First-principles data

r2SCAN+rVV10 predicts that Tl₃(SeO₄)₂ [No. 166] has a shear modulus of 16 GPa and a Young's modulus of 44 GPa.
r2SCAN+rVV10 predicts that LiB₂₂N₂₂ [No. 2] has a shear modulus of 96 GPa and a Young's modulus of 235 GPa.
DFT (r2SCAN) gives AgCu₃Mo₂Te₈ [No. 5] a shear modulus of 12 GPa and a Young's modulus of 30 GPa.
r2SCAN+U gives NiGe(BO₃)₂ [No. 148] a shear modulus of 111 GPa and a Young's modulus of 281 GPa.
DFT (r2SCAN) gives SrY3Sc4S8 [P2/m] a shear modulus of 51 GPa and a Young's modulus of 129 GPa.
As measured, ZrTiO4 (alloy, Pbcn) has a Young's modulus of 161 GPa (impulse excitation on ceramics of several porosities). r2SCAN+rVV10 predicts that ZrTiO₄ [No. 13] has a shear modulus of 46 GPa and a Young's modulus of 129 GPa.
DFT (r2SCAN) gives Co4IrPt4 [C2/m] a shear modulus of 87 GPa and a Young's modulus of 233 GPa.
DFT (r2SCAN) predicts that six-layer hexagonal BaRuO₃ has a shear modulus of 62 GPa and a Young's modulus of 163 GPa.
r2SCAN+rVV10 gives LiIn2AsTeSe [Imm2] a shear modulus of 17 GPa and a Young's modulus of 44 GPa.
DFT (r2SCAN) predicts that SrCaB₁₀C₄N₄H₆ [No. 8] has a shear modulus of 69 GPa and a Young's modulus of 171 GPa.
r2SCAN+rVV10 gives CsZr12Si12Te8Se4I [Cmmm] a shear modulus of 38 GPa and a Young's modulus of 92 GPa.
DFT (r2SCAN) gives Sc₃V₁₁C₁₂ [No. 8] a shear modulus of 87 GPa and a Young's modulus of 223 GPa.
DFT (r2SCAN) gives Hf₅Sn₂B₈ [No. 187] a shear modulus of 127 GPa and a Young's modulus of 302 GPa.
r2SCAN+rVV10 gives Li7BiS2 [C2/m] a shear modulus of 26 GPa and a Young's modulus of 62 GPa.
DFT (r2SCAN) predicts that MoGeSi [No. 129] has a shear modulus of 171 GPa and a Young's modulus of 396 GPa.
r2SCAN+U+rVV10 predicts that Co₆Ta₂O₉(TeO₃)₂ [No. 155] has a shear modulus of 38 GPa and a Young's modulus of 96 GPa.